Calculated properties

Hf3C2 [P-3m1] was studied in optB88-vdW (remark: doubtful: it includes the strain energy of another functional's geometry), where its ΔH$_{f}$ equals -0.89 eV per atom.
Nb$_{2}$Rh [No. 69] was studied in hybrid DFT (HSE06), where its calculated band-gap energy equals 0.00 eV.
Within DFT (r2SCAN), EuIn$_{2}$ [No. 74] is found to have a density of states N(E) averaged over approximately E$_{F}$ ± 0.4 eV of 1.416 states/eV per atom, a spin polarization ratio near the Fermi energy of 81.47 %, a G$_{H}$ of 25.20 GPa, an E$_{Hill}$ of 63.08 GPa, a maximum phonon frequency at Γ (simulation cell) of 156.5 1/cm and a maximum local spin moment of 7.017 μ_B.
As measured, Ba2BiO6Ta (R-3) has a band gap of 3.2 eV (film, 40 nm, optical absorption). monoclinic Ba$_{2}$BiO$_{6}$Ta (-1% [100] uniaxial strain) was studied in hybrid DFT (HSE06), where its calculated minimum vertical band gap equals 3.485 eV.
Experiment gives unstrained SnTe (Fm-3m) a band gap of 0.3 eV (0 K). rock-salt SnTe [Fm-3m] (-0.8% uniaxial strain along [001]) was studied in OFR2, where its calculated band-gap energy equals 0.00 eV.
Within SevenNet-0 (machine-learned potential), NiPt$_{6}$Ru [No. 123] (fixed RuIr$_{6}$Ni cell) is found to have a G$_{H}$ of 71.12 GPa, an E$_{Hill}$ of 199.3 GPa, a c$_{11}$ of 375.8 GPa, a c$_{12}$ of 313.0 GPa, a c$_{13}$ of 317.9 GPa and a c$_{33}$ of 385.5 GPa.
Within HSE12s, N$_{6}$Sc$_{8}$Zr [No. 148] is found to have a mean atomic volume of 14.1 Å³/atom.
Co$_{3}$IrPt [No. 160] was studied in SevenNet-l3i5 (machine-learned potential), where its ΔH$_{f}$ equals 0.00 eV per atom.
Al$_{2}$B$_{5}$GaN$_{8}$ [No. 156] was studied in vdW-DF2, where its density of states N(E) averaged over approximately E$_{F}$ ± 0.4 eV equals 0.094 states/eV per atom.
Within hybrid DFT (HSE06), 4H-Ge [No. 194] is found to have a calculated minimum vertical band gap of 0.544 eV and a median optical excitation energy of 3.800 eV.
Within optB88-vdW, MoNbW$_{5}$ [No. 42] ((001)-plane biaxial strain: +2.25%) is found to have a density of states N(E) averaged over approximately E$_{F}$ ± 0.2 eV of 0.464 states/eV per atom.
AlIn$_{5}$N$_{4}$Sb$_{2}$ [No. 156] was studied in DFT-PBEsol, where its mean atomic volume equals 18.8 Å³/atom.
AsNiV [No. 62] (under uniaxial strain of +3% in the [100] direction, other dimensions fixed) was studied in hybrid DFT (HSE06), where its density of states N(E) averaged over approximately E$_{F}$ ± 0.4 eV equals 0.292 states/eV per atom, its E(ε) − E(0) equals 10.28 meV atom⁻¹ and its axial stress under uniaxial loading (tensile positive) equals 8.268 GPa.
Within rVV10, C$_{12}$H$_{12}$N$_{2}$Te$_{2}$ [No. 2] (1 GPa) is found to have a CBM effective mass of 0.86 mₑ.
Within r2SCAN-L, MoGa [I41/amd] is found to have a ΔH$_{f}$ of 0.14 eV per atom.
Within hybrid DFT (HSE06), C$_{2}$InPbSc$_{4}$ [No. 187] is found to have a ΔH$_{f}$ of -0.74 eV per atom.
Within DFT (LDA), MnCo2Ni5 [Cmmm] is found to have a net magnetization of 1.08 μ_B/atom.
Cu$_{6}$MnRh [No. 69] was studied in PBEsol+DMFT, where its calculated band-gap energy equals 0.00 eV.
Cd2Si2SbPAs2 [C2] was studied in DFT-PBEsol, where its ΔH$_{f}$ equals -0.07 eV per atom.
Within r2SCAN+rVV10, W2MoTiTe8 [P3m1] is found to have a density of states N(E) averaged over approximately E$_{F}$ ± 0.4 eV of 0.229 states/eV per atom.
Within DFT-PBEsol, Ge$_{3}$PTa$_{4}$ [No. 166] is found to have a calculated band-gap energy of 0.00 eV.
Within HISS, Li$_{4}$O$_{4}$Pt [No. 87] (remark: doubtful: it relaxed to a cell whose proportions differ from the given one's by over 8%) is found to have a calculated minimum vertical band gap of 1.871 eV, a G$_{H}$ of 34.74 GPa, an E$_{Hill}$ of 89.98 GPa, a c$_{11}$ of 96.05 GPa, a c$_{12}$ of 48.01 GPa and a c$_{13}$ of 65.37 GPa.
MoZr$_{7}$ [No. 123] was studied in DFT (r2SCAN), where its density of states N(E) averaged over approximately E$_{F}$ ± 0.2 eV equals 1.494 states/eV per atom.
Ta3Co4Ag [P3m1] was studied in DFT-PBEsol, where its density of states N(E) averaged over approximately E$_{F}$ ± 0.2 eV equals 1.176 states/eV per atom, its spin polarization ratio near the Fermi energy equals -43.63 % and its maximum local spin moment equals 1.739 μ_B.